Simulation summary

## NiRh₂Cs₂S₄ (space group #69)
r2SCAN meta-GGA results
largest spin moment on one atom: 0.707 μB

## La4CoBi2 (space group I4/mmm)
HSE12 results
volume: 31.9 Å³ per atom

## Mo₄Cr₂Ta₃ (space group #164), +0.75% uniaxial deformation along [11̄00]
r2SCAN+SOC results
density of states within about 0.2 eV of the Fermi level: 0.560 states/eV per atom

## SnTaMoS6 (space group P3m1)
HSE06 hybrid DFT results
density of states within about 0.2 eV of the Fermi level: 0.214 states/eV per atom

## In₈IrLa₂ (space group #123), -2% uniaxial deformation along [110]
DFT (PBEsol) results
volume: 24.3 Å³ per atom
lab value: unstrained In8IrLa2 (P4/mmm): volume = 24.79 Å³/atom (293 K, diffraction)

## CuPS₃ (space group #136), pressure: 4 GPa
HSE06 hybrid DFT results
calculated band gap: 2.21 eV
lab value: CuPS3 (P42/mnm) at ambient pressure: band gap = 2.2 eV (298 K, UV-vis diffuse reflectance)

## AlZr₃Te (space group #63)
DFT (PBEsol) results
density of states within about 0.2 eV of the Fermi level: 0.742 states/eV per atom
shear modulus (Hill average): 31.68 GPa
Young's modulus (Hill average): 84.59 GPa
Poisson's ratio (Hill average): 0.335
longitudinal speed of sound in a polycrystal: 4.594 km/s
transverse speed of sound in a polycrystal: 2.288 km/s

## UAs (space group #225)
DFT (PBEsol) results
volume: 23.0 Å³ per atom
lab value: volume = 23.96 Å³/atom (diffraction)

## AuIn₄Sb₅ (space group #166)
HSE06 hybrid DFT results
energy of formation: -0.01 eV per atom

## Zr₃O (space group #182), (0001)-plane biaxial strain: -0.5%
r2SCAN meta-GGA results
lattice constant a: 5.624 Å
lattice constant c: 5.217 Å
density: 6.733 g/cm³
mean distance to the nearest neighbour: 2.270 Å
shortest distance from O to its first shell of neighbours: 2.270 Å
longest distance from O to its first shell of neighbours: 2.270 Å
lab value: Zr3O (P6322): a = 5.617, c = 5.185 Å (powder, doped, neutron diffraction)

## Ir4HgTl3 (space group P4/mmm)
DFT (PBEsol) results
remark: doubtful
density of states within about 0.2 eV of the Fermi level: 0.499 states/eV per atom

## FeGaI6 (space group Cm), at 2 GPa
PBEsol0 results
net moment: 0.62 μB per atom

## scheelite-type MoBaO₄, (001)-plane biaxial strain: +1.5%
B3PW91 results
calculated band gap: 5.98 eV
lab value: unstrained MoBaO4 (scheelite, I41/a): optical gap = 4.47 eV (powder, ball-milled 30 min at 850 rpm, crystallite size 27 nm, UV-Vis absorption)

## CsBrI₆ (space group #12)
HSE06 hybrid DFT results
calculated smallest direct gap: 1.836 eV

## InCoHf₂ (space group #123), without spin polarization
DFT (PBEsol) results
density of states within about 0.4 eV of the Fermi level: 1.071 states/eV per atom
energy relative to the ferromagnetic start: 20.88 meV per Co atom

## In₃VTi₄ (space group #139)
optB88-vdW results
density of states within about 0.2 eV of the Fermi level: 0.648 states/eV per atom

## Bi₂HgSn₂ (space group #139)
PET-OMat-S (machine-learned potential) results
elastic constant C11: 20.73 GPa
elastic constant C12: 31.51 GPa
elastic constant C13: 18.66 GPa
elastic constant C33: 33.78 GPa
elastic constant C44: -0.63 GPa

## GaAl₃Mg₂Te₈ (space group #5)
LAK results
remark: doubtful: it includes the strain energy of another functional's geometry
energy of formation: -0.62 eV per atom

## SnPb₃S₄ (space group #15)
SOGGA results
energy relative to the C2/m order with 42% unlike pairs: -0.037 meV/atom

## IrCr2SbO8 (space group Cmmm)
DFT (PBEsol) results
energy of formation: -1.60 eV per atom

## KAlSeTe (space group P21)
HSE06 hybrid DFT results
volume: 32.6 Å³ per atom

## TiPo (space group #194)
PBEsol+SOC results
remark: doubtful: the average over energy may be far from the value at the Fermi level itself, and can even change the other way
density of states within about 0.2 eV of the Fermi level: 1.052 states/eV per atom

## BiCdPb₃ (space group #11)
AM05 results
density of states within about 0.2 eV of the Fermi level: 0.467 states/eV per atom

## NiLaO₂ (space group #123)
AM05+U results
density of states within about 0.2 eV of the Fermi level: 0.314 states/eV per atom
mean Fermi velocity: 4.871 10⁵ m/s

## Zn₈Cd₃ (space group #12), in the unit cell of Au₃Zn₈
HSE06 hybrid DFT results
density of states within about 0.4 eV of the Fermi level: 0.267 states/eV per atom

## ZnSr₂F₆ (space group #139)
HSE06 hybrid DFT results
remark: doubtful: two programs disagree under PBEsol
calculated smallest direct gap: 8.093 eV

## NbB₂ (space group #194)
PET-OMAD-S (machine-learned potential) results
elastic constant C44: 202.4 GPa
Poisson's ratio (Hill average): 0.184
longitudinal speed of sound in a polycrystal: 8.831 km/s
transverse speed of sound in a polycrystal: 5.494 km/s
elastic Debye temperature: 844.9 K
lab value: NbB2 (P6/mmm): Debye temperature = 701 K

## hexagonal LiIO₃, +1% uniaxial deformation along [0001]
r2SCAN meta-GGA results
mean electron mass: 0.75 electron masses

## Pb₅BaO₆ (space group #12)
MACE-MPA-0 (machine-learned potential) results
remark: without LO-TO splitting
top optical phonon: 368 cm⁻¹

## LaCuSe3 (space group R-3c)
LAK results
remark: doubtful: it includes the strain energy of another functional's geometry
energy of formation: -1.07 eV per atom

## NaAg2AlH6 (space group Fm-3m)
HSE06 hybrid DFT results
calculated smallest direct gap: 2.019 eV
hole mass (harmonic mean over directions): 0.827 m_e

## As₂Se₃ (space group #12), uniaxial [010] strain of +2%, laterally clamped
PET-OMAD-S+D3(BJ) (machine-learned potential) results
energy relative to the unstrained cell: 2.541 meV/atom
uniaxial stress, positive in tension: 1.896 GPa